DFT results

crystal	space group	system	measured	theory	result
monoclinic CuNiO2	C2/m, monoclinic	-	CuNiO2 (phase not stated): band gap = 2.4 eV (sol-gel film on p-Si)	HSE	calculated E_gap 3.1 eV
triclinic (PCl3)(POCl3)	P-1, triclinic	-	-	r2SCAN+rVV10	volume 25 Å3/atom
Cs2AgCuCl5	P4/mmm	-	-	r2SCAN+rVV10	calculated density 3.95 g/cm3; energy relative to the most stable decomposition products 4 meV/atom; cohesive energy Ec 3.21 eV per atom; density of states at the Fermi level 0.07 per eV per atom
orthorhombic Ca2Co3Ge4Si	Ibam, orthorhombic	-	-	r²SCAN	formation energy from the elements -0.4 eV per atom
YFe2Ge2	I4/mmm	-	-	r²SCAN	formation energy from the elements -0.5 eV per atom
orthorhombic YOsC2	Cmcm, orthorhombic	nonmagnetic calculation	-	r²SCAN	volume 13 Å3/atom
Rb4Mn3F12	I41/amd	-	-	r2SCAN+U	formation energy from the elements -3.0 eV per atom
rhombohedral CoFeCl6	R3, rhombohedral	-	-	r2SCAN+U	calculated density 2.95 g/cm3; energy relative to the most stable decomposition products 54 meV/atom
hexagonal Na2S	P6_3/mmc, hexagonal	-	-	r2SCAN+rVV10	net spin moment 0.0 μ_B/atom
rhombohedral Na2Fe11O17	R-3m, rhombohedral	-	-	r2SCAN+U	largest atom-resolved magnetic moment 3.94 Bohr magnetons; magnetization 0.00 T; energy of the lowest non-ferromagnetic order relative to the ferromagnetic state -226 meV per magnetic atom
monoclinic TlInS2	-	-	band gap = 2.28 eV (layered, fundamental absorption edge)	DD-RSH-CAM with spin-orbit coupling	calculated E_gap 2.4 eV
orthorhombic PaOClF2	Pnma, orthorhombic	-	-	r2SCAN+rVV10	net spin moment 0.0 μ_B/atom
monoclinic Cr2PaWO8	P2, monoclinic	-	-	r²SCAN	volume 11 Å3/atom
tetragonal Na2SrSbH	P4/mmm, tetragonal	-	-	HSE	volume 24 Å3/atom
cubic LiSc2Rh	Fm-3m, cubic	-	-	r²SCAN	formation energy from the elements -0.6 eV per atom
Hf3ZrO8	P1	-	-	HSE	formation energy from the elements -3.6 eV per atom
LiHSe	P61	-	-	GGA-PBE	calculated density 2.07 g/cm3; energy relative to the most stable decomposition products 12 meV/atom; cohesive energy Ec 2.80 eV per atom
CaTiN2	Pmmn	-	-	GGA-PBE	calculated density 3.55 g/cm3; cohesive energy Ec 5.84 eV per atom
tetragonal LaFe4Co8	I4/mmm, tetragonal	-	-	r²SCAN	volume 13 Å3/atom
CoMn2F6	C2/c	-	-	r2SCAN+U	volume 12 Å3/atom
orthorhombic PtBe2	Fddd, orthorhombic	compare: mixture	-	PBEsol against the same mixture	PBEsol decomposition energy ΔE_decomp (compound minus competing-phase mixture) -28 meV/atom
tetragonal Ca5Pt2Al	I4/mcm, tetragonal	-	-	r²SCAN	volume 26 Å3/atom
orthorhombic Ca2HgO3	Amm2, orthorhombic	-	-	r²SCAN	formation energy from the elements -2.3 eV per atom
orthorhombic NaSCN	Pnma, orthorhombic	-	density = 1.73 g/cm³ (rhombic, 293 K)	GGA-PBE	calculated density 1.68 g/cm3; energy relative to the most stable decomposition products 67 meV/atom; cohesive energy Ec 4.68 eV per atom